{"formula": "monoclinic Li7VAs4", "sg": "C2/c", "xc": "PET-OMat-S+D3(BJ) (machine-learned potential)", "volume [Å3/atom]": 16.7}
{"formula": "cubic ZrCu2Au", "sg": "Fm-3m", "xc": "DFT (PBE)", "density ρ [g/cc]": 10.96, "average nearest-neighbor distance [Å]": 2.734, "lattice constant a [Å]": 6.313, "average Au-site bond length (8 nearest neighbors) [Å]": 2.734}
{"formula": "trigonal Ga2CS", "sg": "P3m1", "xc": "DFT (LDA)", "remark": "without LO-TO splitting", "highest Γ-point phonon frequency [cm⁻¹]": 642}
{"formula": "rhombohedral chromic oxide", "sg": "R-3c", "case": "under biaxial strain of -2% in the (0001) plane", "xc": "DFT (PBEsol)", "total magnetic moment per atom [μB per atom]": 0.00}
{"formula": "tetragonal chromium dibromide", "sg": "P4_2/mnm", "xc": "LDA (VWN)", "maximum atom-resolved spin moment [μ_B]": 3.533}
{"formula": "orthorhombic titanium orthosilicate", "sg": "Cmmm", "case": "under biaxial strain of +1.5% in the (001) plane", "xc": "DFT (PBEsol)", "volume [Å3/atom]": 9.3}
{"formula": "HZO", "case": "2D sheet, uniaxial strain of -1% in the sheet plane, transverse to the shortest primitive vector", "xc": "DFT (PBEsol)", "transverse in-plane strain ε_trans [%]": 0.237}
{"formula": "tetragonal CaCoCO2", "sg": "P4/mmm", "xc": "DFT (PBEsol)", "remark": "doubtful: it includes the strain energy of another functional's geometry", "formation energy [eV/atom]": -0.75}
{"formula": "rhombohedral GaAlP2", "sg": "R3m", "xc": "PET-OMAD-S+D3(BJ) (machine-learned potential)", "remark": "without LO-TO splitting", "highest Γ-point phonon frequency [cm⁻¹]": 447}
{"formula": "Ta2O5", "sg": "Pbam", "xc": "DFT (r2SCAN)", "theoretical smallest direct gap [eV]": 3.467, "observed": "Ta2O5 (Amm2): band gap = 4.0 eV (powder, diffuse reflectance)"}
{"formula": "trigonal germanium oxide", "sg": "P-3m1", "xc": "PBE+D3(BJ)", "total energy with respect to the rutile-type structure [meV atom⁻¹]": 141.9}
{"formula": "T2-V5B2Si", "case": "under uniaxial strain of +2% in the [110] direction, other dimensions fixed", "xc": "PET-OMAD-S (machine-learned potential)", "strain energy [meV atom⁻¹]": 5.612, "longitudinal stress in uniaxial tension (+) or compression (−) [GPa]": 8.087}